First-principles data

Cr5O12Cl3 (R3)
functional: r2SCAN+rVV10
formation energy: -1.56 eV per atom

MoTaLaKO6 (C2/c)
functional: r2SCAN
formation energy: -2.87 eV per atom

Hg2MgCa6 (P-62m)
functional: r2SCAN
formation energy: -0.26 eV per atom

Os3Hf (Pm-3m)
functional: PBE
formation energy: -0.06 eV per atom

Mn6Si5 (Ibam)
functional: r2SCAN
formation energy: -0.34 eV per atom

V3Sc2Si4 (P21/c)
functional: PBE
formation energy: -0.75 eV per atom

NiMnSr2Si2 (P4/nmm)
functional: r2SCAN
formation energy: -0.46 eV per atom

BiLi4KI2 (R3m)
functional: r2SCAN+rVV10
formation energy: -1.00 eV per atom

BaGaSi (P-6m2)
functional: r2SCAN+rVV10
formation energy: -0.57 eV per atom

ScCuBaTe3 (Cmcm)
functional: HSEsol
formation energy: -1.39 eV per atom

Pt2Ir3La (P6/mmm)
functional: r2SCAN
formation energy: -0.56 eV per atom

K2C2O5 (C2)
functional: r2SCAN
formation energy: -1.75 eV per atom

TlTe (P-62m)
functional: r2SCAN+rVV10
formation energy: -0.19 eV per atom
experimental value: TlTe (I4/mcm): formation enthalpy -45 kJ/mol (at 298 K, by electromotive force measurements)

Ba3Ti4F18 (P-1)
functional: r2SCAN
formation energy: -3.84 eV per atom

TaFe3 (P4/mmm)
functional: r2SCAN
formation energy: 0.12 eV per atom

Ga3Co5Ti3 (P3m1)
functional: PBE
formation energy: -0.51 eV per atom

GdCa2NaTe4 (I4/mmm)
functional: r2SCAN
formation energy: -1.72 eV per atom

La6Mn4P4O7 (P-4m2)
functional: r2SCAN
formation energy: -2.55 eV per atom

LaCa10Li (P4/mmm)
functional: r2SCAN
formation energy: 0.02 eV per atom

Pt2SeS (P-4m2)
functional: HSE06
formation energy: -0.55 eV per atom

NiTiSb (F-43m)
functional: PBE
formation energy: -0.49 eV per atom

BiTlSe2 (R3m)
functional: r2SCAN
formation energy: -0.49 eV per atom

Hg2Pt2Sr (I4/mmm)
functional: PBE
formation energy: -0.44 eV per atom

RuNiKO4 (P-1)
functional: PBE+U
formation energy: -1.42 eV per atom